Computed values

CrFeAlSb (P21) by optB86b-vdW (remark: doubtful: the average over energy may be far from the value at the Fermi level itself, and can even change the other way) → average DOS within approximately ±0.2 eV of the Fermi level 0.679 states/eV per atom, DOS spin polarization near E_F -21.22 %
hexagonal nickel monosilicide (P63/mmc, hexagonal), started as wurtzite by PBE → average DOS within approximately ±0.2 eV of the Fermi level 0.500 states/eV per atom, Fermi velocity averaged over the Fermi surface 6.835 10⁵ m/s, relative energy vs. the P213 polymorph 382.8 meV per atom
tetragonal CsTiICl2 (P4/mmm, tetragonal) by LDA (VWN) → average DOS within approximately ±0.2 eV of the Fermi level 0.856 states/eV per atom, DOS spin polarization near E_F 99.25 %, maximum local spin moment 1.523 Bohr magnetons
orthorhombic GeWO5 (Amm2, orthorhombic) by PBEsol → average DOS within approximately ±0.2 eV of the Fermi level 0.124 states/eV per atom
orthorhombic tungsten carbide (Cmcm, orthorhombic), -3.6% uniaxial strain along [100], other dimensions held by PBEsol → average DOS within approximately ±0.2 eV of the Fermi level 0.395 states/eV per atom, Fermi velocity averaged over the Fermi surface 7.666 10⁵ m/s, strain energy 33.42 meV per atom, axial stress under uniaxial loading (tensile positive) -26.98 GPa
tetragonal Hf2ZrMoN4 (P4mm, tetragonal) by MS2 → average DOS within approximately ±0.2 eV of the Fermi level 0.405 states/eV per atom
hcp nickel by r2SCAN → average DOS within approximately ±0.2 eV of the Fermi level 1.709 states/eV per atom, Fermi velocity averaged over the Fermi surface 2.495 10⁵ m/s, DOS spin polarization near E_F -83.08 %, maximum local spin moment 0.845 Bohr magnetons [observed: Ni (Fm-3m): ordered moment 0.62 μB (for Ni, neutron scattering)]
NiAs-type NbS (P63/mmc) by PBEsol → average DOS within approximately ±0.2 eV of the Fermi level 1.315 states/eV per atom, Fermi velocity averaged over the Fermi surface 2.889 10⁵ m/s
cubic SiGa (Fm-3m, cubic) by LDA → average DOS within approximately ±0.2 eV of the Fermi level 0.410 states/eV per atom, Fermi velocity averaged over the Fermi surface 13.57 10⁵ m/s, relative energy vs. the I-4m2 polymorph 45.93 meV per atom
hexagonal WHfSe2Te2 (P-6m2, hexagonal) by PBE+D3(BJ) → average DOS within approximately ±0.2 eV of the Fermi level 0.579 states/eV per atom
HfCo2 (Fd-3m) by PBE → average DOS within approximately ±0.2 eV of the Fermi level 1.282 states/eV per atom, DOS spin polarization near E_F -42.22 %, maximum local spin moment 0.738 Bohr magnetons
AuZn3 (Pm-3m), on the lattice of AuCu3 by AM05 (remark: doubtful) → average DOS within approximately ±0.2 eV of the Fermi level 0.197 states/eV per atom
monoclinic ordered Ga0.5Al0.5Sb (C2/m, monoclinic), +2% biaxial strain in the (001) plane by SCAN (remark: doubtful: the k-mesh, or the interpolation on it, may be too coarse) → average DOS within approximately ±0.2 eV of the Fermi level 0.361 states/eV per atom, Fermi velocity averaged over the Fermi surface 9.443 10⁵ m/s
half-Heusler MnAuSb by r2SCAN (remark: not the ground state) → average DOS within approximately ±0.2 eV of the Fermi level 0.256 states/eV per atom, Fermi velocity averaged over the Fermi surface 5.568 10⁵ m/s, DOS spin polarization near E_F -11.19 %, maximum local spin moment 4.291 Bohr magnetons [observed: ordered moment 4.2 μB (for Mn)]
trigonal TiSeS (P-3m1, trigonal), +1.6% uniaxial strain along [11-20], other dimensions held by LDA → average DOS within approximately ±0.2 eV of the Fermi level 0.264 states/eV per atom
trigonal IrPtCu (P3m1, trigonal) by revPBE → average DOS within approximately ±0.2 eV of the Fermi level 1.289 states/eV per atom, Fermi velocity averaged over the Fermi surface 3.388 10⁵ m/s